DFT results

Calculations on Ru3Rh (Pm-3m) (+2% biaxial strain in the (110) plane) with PBEsol yield a density of 12.23 g/cm³, a mean distance to the nearest neighbour of 2.638 Å, a shortest distance from Ru to its first shell of neighbours of 2.638 Å, a longest distance from Ru to its first shell of neighbours of 2.718 Å and a strain normal to the (110) plane of -1.009 %.
With rev-vdW-DF2, we obtain for PbBrI (R3m) (+2.4% biaxial strain in the (0001) plane) a strain normal to the (0001) plane of -2.882 %.
With r2SCAN+D3(BJ), we obtain for VReSTe3 (P3m1, no. 156) (under an applied pressure of 4 GPa) a change in volume of -8.406 %.
Calculations on BaMnPAs (I4/mmm, no. 139) with PBEsol yield a volume of 22.1 Å³ per atom.
Calculations on HfNbSn2Se8 (Cm, no. 8) (lattice parameters set to HfNbSn2S8 values) with PBE+D3(BJ) yield a density of states within about 0.4 eV of the Fermi level of 0.296 states/eV per atom.
With revPBE, we obtain for MgSc4CdAl2 (R-3m, no. 166) (-3% equibiaxial strain in (10-10)) a density of states within about 0.2 eV of the Fermi level of 0.701 states/eV per atom.
With TPSS, we obtain for SnSiO4 (Pc) (-2% biaxial strain in the (001) plane) an energy relative to the unstrained cell of 3.512 meV/atom and a mean in-plane stress, positive in tension of -1.519 GPa.
In the lab, Sb2O3 (orthorhombic, Pccn) shows an optical gap of 3.3 eV. Calculations on Sb2O3 (Fd-3m) with LDA yield a theoretical smallest direct gap of 3.225 eV.
Measurements on Pd3Fe (Pm-3m) find a saturation moment per atom of 0.975 μB (Cu3Au type (L1_2)). Calculations on L12 Pd3Fe (Pm-3m, no. 221) with r2SCAN yield a net magnetic moment of 1.11 μB per atom.
When LiNbO3 (R3c) at ambient pressure is measured, the band gap is 4.0 eV (approximate). Calculations on LN (R-3c, no. 167) (under an applied pressure of 12 GPa) with HSE06@PBE yield a theoretical band gap of 4.68 eV.
Calculations on TiMoAl4 (Amm2, no. 38) with PET-OMAD-S (machine-learned potential) (remark: without LO-TO splitting) yield a highest zone-center phonon frequency of 367 cm⁻¹.
When unstrained Si (4-layer polytype, P63/mmc) is measured, the highest zone-centre phonon is 516 cm⁻¹ (powder, Raman at room temperature). With SCC-DFTB (tight binding), we obtain for hexagonal diamond elemental silicon (P6_3/mmc, no. 194) (+0.5% equibiaxial strain in (10-10)) (remark: without LO-TO splitting) a highest zone-center phonon frequency of 507 cm⁻¹.